formula; space group; case; functional; computed band gap [eV]; experiment
CuPt-ordered Ga2PAs (11-20) surface; -; 4.0-Å-thick slab; HSE06@PBE; 1.30; bulk Ga2PAs (alloy, F-43m): band gap 2.0 eV (300 K)
CsAsF6; R-3; -; DFT (PBEsol); 4.77; -
Ga3Sb2P (0 1 0) surface; Imm2; 12.5-Å-thick slab; DFT (r2SCAN); 0.51; -
SiGe; Cm; -; hybrid DFT (HSE06); 1.07; Si0.5Ge0.5 (alloy, amorphous): optical gap 1.43 eV (film, hydrogenated a-Si,Ge:H, about 50 at.% Ge, magnetron sputtered, Tauc plot)